Formula, Symmetry, Case, measured, Method, Remark, Result
Ti2ZrHfO8, #44, -, -, revTPSS, -, computed largest gap near EF 2.392 eV; computed gap between the highest occupied and lowest unoccupied levels 2.392 eV
ZnMgO2, #156, -, Mg0.5Zn0.5O (alloy): band gap 4.5 eV (film), PBEsol+D3, -, computed largest gap near EF 1.387 eV; computed gap between the highest occupied and lowest unoccupied levels 1.387 eV
ZnScInO4, #160, "neutral missing Zn atom, 49-atom host supercell", -, PBEsol, -, computed largest gap near EF 1.948 eV; computed gap between the highest occupied and lowest unoccupied levels 0.000 eV
PdK2Cl4, #123, "Sr at the K position, +0.75% biaxial strain in the (001) plane, 1/8 doping", "undoped PdK2Cl4 (P4/mmm): optical gap 1.83 eV (single crystal, 8 K, optical absorption)", HSE06, doubtful, computed largest gap near EF 2.156 eV; total magnetic moment per cell 1 μ_B